DFT results

compound, symmetry, theory, V/N [A^3/atom], experimental value
triclinic TaNbO2Cl4, "P-1, no. 2", r2SCAN+rVV10, 19.9, -
Sr5Au2O8, I4/mmm, r2SCAN meta-GGA, 15.0, Sr5Au2O8 (F222): volume 14.97 Å³/atom (diffraction)
LiAlSi2O6, C2/c, r2SCAN meta-GGA, 9.7, volume 9.72 Å³/atom (diffraction)
orthorhombic KBa3SnSb, "Pmc21, no. 26", r2SCAN+rVV10, 42.6, -
LuOF, R-3m, r2SCAN meta-GGA, 12.5, -
Bi2Te3-type indium sesquitelluride, "R-3m, no. 166", rev-vdW-DF2, 30.8, In2Te3 (F-43m): volume 35.18 Å³/atom (diffraction)
monoclinic Th3O4Br4, "C2/m, no. 12", r2SCAN meta-GGA, 25.4, -
trigonal LaMgAsI2, "P3m1, no. 156", r2SCAN+rVV10, 33.0, -
orthorhombic ZrSnO4, "Cmmm, no. 65", r2SCAN meta-GGA, 12.5, -
orthorhombic LaOs2B2, "Fddd, no. 70", r2SCAN+rVV10, 15.3, -
monoclinic dipotassium ditungstate, "P21/c, no. 14", r2SCAN meta-GGA, 14.6, volume 14.36 Å³/atom (diffraction)
K3SbS4, Cmc21, r2SCAN+rVV10, 28.4, volume 29.12 Å³/atom (diffraction)
trigonal GeTe3I2, "P-3m1, no. 164", optB86b-vdW, 34.9, -
rhombohedral Sr2Rh3As, "R-3m, no. 166", DFT (PBE), 19.3, -
PbPa2ZrO8, I-4, r2SCAN meta-GGA, 13.5, -
L12 ScGa3, "Pm-3m, no. 221", r2SCAN meta-GGA, 16.9, volume 17.17 Å³/atom (diffraction)
LiAgS, Cmcm, vdW-DF-cx, 18.4, -
monoclinic NaLiAs2, "P21/c, no. 14", r2SCAN meta-GGA, 21.6, -
orthorhombic Swarts reagent, "Ama2, no. 40", HSE06+D3, 16.2, volume 16.76 Å³/atom (diffraction)
monoclinic Sn4TeBr6, "Cm, no. 8", r2SCAN+rVV10, 31.4, -
tetragonal YPt2Al2, "I4/mmm, no. 139", DFT (PBEsol), 18.2, -
ZrSn, F-43m, HSE06 hybrid DFT, 35.6, -
Pt5PbSn, P4/mmm, r2SCAN meta-GGA, 18.0, -
hexagonal SrNiSb, "P-6m2, no. 187", r2SCAN meta-GGA, 25.3, -